First-principles data

* thallium(I) orthovanadate (Tl₃VO₄) [Imm2]: evGW@r2SCAN (remark: doubtful: the step to a band edge, which was taken from another method's bands, may not hold here) calculated bandgap 3.89 eV
* In₂Pt₂CdMg [P-4m2]: GGA-PBEsol density of electronic states g(E) within roughly 0.2 eV on either side of the Fermi level 0.410 states/eV per atom
* Mg3BN3 [P4/mmm], at 10 GPa: PET-OMAD-S (machine-learned potential) elastic stiffness c44 29.53 GPa, isotropic Poisson ratio (VRH) 0.327
* V₃Te₄ [P6₃/m]: GGA-PBEsol elastic stiffness c33 116.0 GPa, elastic stiffness c44 61.20 GPa, isotropic Poisson ratio (VRH) 0.246, polycrystalline longitudinal sound velocity 4.068 km/s, vt (polycrystal) 2.361 km/s, Debye temperature (elastic) 277.2 K
* CdAsP [P3m1]: vdW-DF3-opt2 V/N 20.8 Å^3/atom
* α-ZrNCl [Pmmn]: HSE06+D3(BJ) calculated bandgap 2.93 eV [experiment: ZrNCl (R-3m): band gap = 3.0 eV]
* Fe3Al2Ge [P-3m1]: PBEsol+DMFT largest long-lived d-shell local moment in the paramagnetic state 0.375 Bohr magnetons, largest instantaneous d-shell magnetic moment 1.674 Bohr magnetons, quasiparticle mass renormalisation 1.489
* Al₂CuPt₃ [P3m1], +1.2% isotropic strain within the (0001) plane: EAM (force field) (remark: doubtful: it relaxed to a cell whose proportions differ from the given one's by over 8%) lowest zone-center optical phonon frequency (negative if imaginary) 36.20 cm⁻¹
* CaPS₃ [R-3]: PET-OMAD-S+D3(BJ) (machine-learned potential) enthalpy of formation -1.17 eV/atom
* Ti3WIn2 [P4/mmm]: PET-MAD-S 1.6 (machine-learned potential) (remark: without LO-TO splitting) highest optical phonon frequency at Γ 280 cm⁻¹
* HgLaAsO [P4/nmm]: HSE enthalpy of formation -1.77 eV/atom
* Al₂Pd₂MgCa [P-3m1]: PET-OMAD-S (machine-learned potential) elastic stiffness c44 28.54 GPa, isotropic Poisson ratio (VRH) 0.289, polycrystalline longitudinal sound velocity 4.830 km/s, vt (polycrystal) 2.629 km/s, Debye temperature (elastic) 327.2 K
* In₂MgGeN₄ [I-42m], -1% isotropic strain within the (100) plane: r²SCAN (remark: without LO-TO splitting) highest optical phonon frequency at Γ 702 cm⁻¹
* barium trisulfide (BaS₃) [Aea2], -1.2% strain applied along the [010] axis: LDA ΔE vs. the undeformed cell 0.478 meV atom⁻¹, uniaxial stress (tension positive) -0.452 GPa
* Sc₄CS₂ [Cmmm], in the unit cell of Y₄CS₂: r²SCAN calculated bandgap 0.00 eV
* Ca₄SSe₃ [P4/mmm]: GGA-PBEsol compression modulus 54 GPa
* ZnMgO₂ [P-4m2]: GGA-PBEsol calculated minimum direct band gap 1.883 eV [experiment: ZnMgO2 (alloy, P63mc): band gap = 4.5 eV (film)]
* Zn₃HgSTe₃ [R3m]: SevenNet-l3i5 (machine-learned potential) (remark: without LO-TO splitting) highest optical phonon frequency at Γ 276 cm⁻¹
* Zn₃MgS₃Te [Pmn2₁]: MACE-MPA-0 (machine-learned potential) lowest zone-center optical phonon frequency (negative if imaginary) 56.81 cm⁻¹
* Sc3PTe2 [I4/mmm]: r²SCAN enthalpy of formation -1.46 eV/atom
* Zn₃MgHg₂S₆ [Cm], +6.75% [001]/[010] shear strain: HSE mean nearest-neighbor separation 2.395 Å, shortest center-to-vertex distance in the S coordination polyhedron 2.345 Å, maximum first-shell bond length around sulfur 2.542 Å
* AlB₃P₂Sb₂ [Cmm2], under 12 GPa: LDA calculated bandgap 0.00 eV
* InGa5AlSb7 [R3m]: PET-MAD-S 1.6 (machine-learned potential) Voigt–Reuss–Hill shear modulus 26.26 GPa, E_VRH 66.49 GPa, elastic stiffness c11 86.91 GPa, elastic stiffness c12 29.38 GPa, elastic stiffness c13 24.59 GPa, elastic stiffness c33 95.60 GPa
* Rh₃Ca₂Sb [R-3m]: HSE elastic stiffness c33 220.6 GPa, elastic stiffness c44 40.97 GPa, isotropic Poisson ratio (VRH) 0.313, polycrystalline longitudinal sound velocity 4.960 km/s, vt (polycrystal) 2.586 km/s, Debye temperature (elastic) 323.0 K
* Al₃As₂Sb [P3m1]: GGA-PBEsol lowest zone-center optical phonon frequency (negative if imaginary) 50.98 cm⁻¹
* lautite (CuAsS) [Pnma]: HSE (remark: doubtful) calculated bandgap 0.60 eV
* lanthanum yttrium oxide (LaYO₃) [R-3]: GGA-PBEsol average high-frequency dielectric constant 4.446, isotropically averaged refractive index n(λ → ∞) 2.109, birefringence n∥ − n⊥ relative to the optic axis -0.044
* tantala (Ta₂O₅) [C2/m], under 6 GPa: GGA-PBEsol (remark: without LO-TO splitting) highest optical phonon frequency at Γ 998 cm⁻¹
* SnSi4Ge2C [Cm]: BEEF-vdW V/N 19.8 Å^3/atom
* InBSb₂ [P-4m2], +1.6% strain applied along the [001] axis: PET-MAD-S 1.6 (machine-learned potential) V/N 25.7 Å^3/atom
* Sr₆SiGeO₂ [Imm2], under 2 GPa: r²SCAN V/N 24.7 Å^3/atom
* Al₃CuNiRh [P4mm]: GGA-PBEsol compression modulus 169 GPa